Calculations on Al2Ge2O7 [C2/c] with DFT-PBE yield a V/N of 11.9 Å³ per atom. Experimentally, Al2Ge2O7 (C2/c) has a volume of 11.39 Å³/atom (diffraction). Calculations on MgTiO3 [C2/m] with WC yield a V/N of 10.5 Å³ per atom. Experiment gives MgTiO3 (R-3) a volume of 10.25 Å³/atom (diffraction).